Calculated properties

stishovite (SiO2) (space group P42/mnm) (at 2 GPa) was studied in PBEsol, where its V/N equals 8 Å3/atom. When SiO2 (P42/mnm) at ambient pressure is measured, the volume is 7.75 Å³/atom (diffraction).
Within PET-OMAD-S (machine-learned potential), Al7GaP4As4 (space group Pmm2) is found to have a bulk elastic modulus of 76 GPa.